First-principles data

With rVV10, we obtain for Hf2SnSSe5 [P3m1] (remark: without LO-TO splitting) a top zone-centre optical mode of 280 cm-1. Calculations on Au4CuIn [C2/m] with PET-OMat-S (machine-learned potential) (remark: without LO-TO splitting) yield a top zone-centre optical mode of 154 cm-1. Calculations on ordered Cd0.25Hg0.75O [Pm] (+1% (010) biaxial strain) with rVV10 (remark: without LO-TO splitting) yield a top zone-centre optical mode of 517 cm-1. Calculations on InBr [Fm-3m] with r2SCAN meta-GGA (remark: without LO-TO splitting) yield a top zone-centre optical mode of 44 cm-1. With DFT (PBEsol), we obtain for SrMgIn2 [Fm-3m] (remark: without LO-TO splitting) a top zone-centre optical mode of 151 cm-1. With PET-OMat-S (machine-learned potential), we obtain for HgZn2Te3 [C2] (remark: without LO-TO splitting) a top zone-centre optical mode of 181 cm-1. Calculations on AgZn3InTe5 [P1] with MACE-MPA-0 (machine-learned potential) (remark: without LO-TO splitting) yield a top zone-centre optical mode of 181 cm-1. Calculations on YScZn4 [C2/m] (lattice parameters set to YScAg4 values) with DFT (PBEsol) (remark: without LO-TO splitting) yield a top zone-centre optical mode of 209 cm-1. Calculations on VMoF6 [R-3] (+2.25% [11-20] uniaxial strain, lateral dimensions fixed) with DFT (PBEsol) (remark: without LO-TO splitting) yield a top zone-centre optical mode of 506 cm-1. With DFT-LDA, we obtain for In2S3 [R-3c] (remark: without LO-TO splitting) a top zone-centre optical mode of 343 cm-1. In experiments on In2S3 (beta, I41/amd), the highest zone-centre phonon is 368 cm⁻¹ (300 K, Raman). Calculations on Sr2YFeO6 [Fm-3m] with DFT (PBEsol) (remark: not the ground state; without LO-TO splitting) yield a top zone-centre optical mode of 790 cm-1. With DFT (PBEsol), we obtain for MgZn2O3 [I-4m2] (under 15 GPa) (remark: without LO-TO splitting) a top zone-centre optical mode of 635 cm-1.